Calculated properties

2H-WSe2 [P63/mmc], +2.4% biaxial strain in the (0001) plane, other dimensions held by PBE0@PBE → calculated band gap 1.93 eV [measured: WSe2 (P63/mmc): band gap = 1.2 eV (n-type)]
BiTiLaO$_{6}$ [P312] by GW (G0W0 from PBE) → calculated band gap 2.85 eV
TiZr$_{2}$Hf$_{2}$N$_{5}$ [R$\bar{3}$m], +1% biaxial strain in the (0001) plane by DFT-PBE → calculated band gap 0.00 eV
Ba2PbGeO6 [P4/mmm], on the lattice of Ba2PbSnO6 by DFT-HSE06 → calculated band gap 0.00 eV
K4ZnP2 [R-3m], +1% biaxial strain in the (0001) plane, other dimensions held by DFT-PBE → calculated band gap 0.98 eV
Ba3ZrTi2O9 [P-3m1] by DFT-HSE06 → calculated band gap 3.66 eV
PbSi$_{2}$N$_{4}$ [Cc], on the lattice of GeSi2N4 by DFT-PBEsol → calculated band gap 1.82 eV
GaSc$_{3}$N$_{4}$ [Cmmm] by GW (G0W0 from PBE) → calculated band gap 1.46 eV
NbTa$_{2}$PO$_{10}$ [Pmm2] by PBE0 → calculated band gap 2.76 eV
PdNa$_{2}$F$_{6}$ [Fm$\bar{3}$m] by DFT-r2SCAN → calculated band gap 2.49 eV
marcasite-type osmium diphosphide, -1% uniaxial strain along [100] by GW (G0W0 from PBE) (remark: doubtful: the step to a band edge, which was taken from another method's bands, may not hold here) → calculated band gap 1.01 eV [measured: unstrained OsP2 (Pnnm): band gap = 1.13 eV (powder, 298 K, diffuse reflectance)]
CaLiN [Pnma], +2% biaxial strain in the (001) plane by HSE06@PBE → calculated band gap 2.49 eV
Ba-122 (Ba122), -1.5% biaxial strain in the (001) plane, other dimensions held by revPBE (remark: doubtful) → calculated band gap 0.00 eV [measured: unstrained BaFe2As2 (phase not stated): band gap = 0 eV (a metal, no gap)]
AlGaBN$_{3}$ [P6$_{3}$mc] by DFT-HSE06 → calculated band gap 2.83 eV
RhIr$_{3}$Mn$_{4}$Si$_{4}$ [Pm] by LAK → calculated band gap 0.00 eV
VTiZrSi$_{3}$ [Amm2], +1.5% shear strain between [001] and [010] by DFT-PBE → calculated band gap 0.00 eV